tetragonal ScZr2Bi (I-4) was studied in r2SCAN+rVV10, where its formation energy equals -0.4 eV/atom.
Ca2YW2O8(AsO4) (I41/a) was studied in r2SCAN+rVV10, where its density equals 6.02 g/cm³, its energy above competing phases equals -7 meV/atom and its cohesive energy equals 6.33 eV/atom. In experiments on it, the density is 5.95 g/cm³ (paraniite-(Y), single crystal, calculated from X-ray cell).
Within r²SCAN, La3Ir2B2N3 (I4/mmm) is found to have a volume of 15 Å³/atom.
Within r²SCAN, monoclinic Ta36Al12SiC11 (P2/m) (spin polarization neglected) is found to have a density of 12.93 g/cm³, a cohesive energy of 7.43 eV/atom and a states at Fermi level of 0.361 per eV per atom.
Within r²SCAN, rhombohedral Ba4Nb2WO12 (R3m) is found to have a formation energy of -3.1 eV/atom.
The (110) surface plane of tetragonal CdZn3Te4 (I-42m) was studied in HSE06, as a correction to r2SCAN+rVV10, where its ionisation energy by HSE06 equals 5.63 eV and its electron affinity by HSE06 at the most stable face equals 3.45 eV.
tetragonal DyPd2P2 (I4/mmm) was studied in r²SCAN, where its density equals 8.88 g/cm³, its energy above competing phases equals 29 meV/atom and its states at Fermi level equals 0.23 per eV per atom.
The (101) surface plane of tetragonal ZrIn (P4/mmm) was studied in r²SCAN (remark: on (101), O next to Zr, H to In and Zr), where its barrier to splitting adsorbed H2O in r2SCAN equals 0.40 eV, its energy of H2O's fragments side by side in r2SCAN equals -1.83 eV and its transition-state energy for splitting H2O in r2SCAN equals -0.404 eV.
Within HSE06, tetragonal Bi2OS2 (P4/nmm) is found to have a calculated band gap of 1.3 eV. Measurements on it find an optical gap of 0.99 eV (from a Tauc plot that assumes a direct transition, at an unstated temperature, by diffuse reflectance, on a powder).
triclinic LiMoS2 (P-1) was studied in r²SCAN, where its formation energy equals -1.1 eV/atom.
Within r²SCAN, orthorhombic BaSrLa4O8 (Pmc2_1) is found to have a volume of 17 Å³/atom.
Within r²SCAN, the (10-11) surface plane of rhombohedral KBS2 (R-3c) is found to have an ionization potential of 5.4 eV.
alpha-As4S4 was studied in r2SCAN+rVV10, where its lattice energy equals 130.3 kJ/mol.
Within r2SCAN+rVV10, Pb31FeSe32 (Fmm2) is found to have a volume of 29 Å³/atom.
tetragonal GdAuTe2 (P-42_1m) was studied in r2SCAN+rVV10 (remark: the magnetic order is undecided), where its magnetic moment equals 0.0 μB/atom.
Within r2SCAN+U, orthorhombic Ba16NiSc7Mo8O48 (Fmmm) is found to have a formation energy of -3.0 eV/atom.
triclinic Ge4Se3S (P-1) was studied in r2SCAN+D4, where its exfoliation energy equals 26.6 meV/Å².
Within HSE06, hexagonal Y9Ga5S21 (P6_3) is found to have a calculated band gap of 2.4 eV.
Within r²SCAN, Sc5Si2Sb2 (Cmce) is found to have a density of 4.50 g/cm³, a cohesive energy of 4.82 eV/atom and a states at Fermi level of 0.719 per eV per atom.
orthorhombic Cs2TeO4 (Pnma) was studied in HSE06, where its calculated least direct gap equals 4.94 eV and its calculated band gap with spin-orbit coupling equals 4.94 eV.
Within r²SCAN, the (301) surface plane of tetragonal TaPd8 (I4/mmm) is found to have a surface energy of 1.7 J/m2.
Within r2SCAN+U, the (210) surface plane of rutile SnO2 is found to have a surface energy of 1.6 J/m2.
Within r2SCAN+U+rVV10, rhombohedral Tl2BaO2 (R-3m) is found to have an exfoliation energy of 24.4 meV/Å² and an exfoliation energy without the dispersion term of 8.94 meV/Å².
Hf3C2F2 (R-3m) (no spin) was studied in r²SCAN, where its volume equals 13 Å³/atom.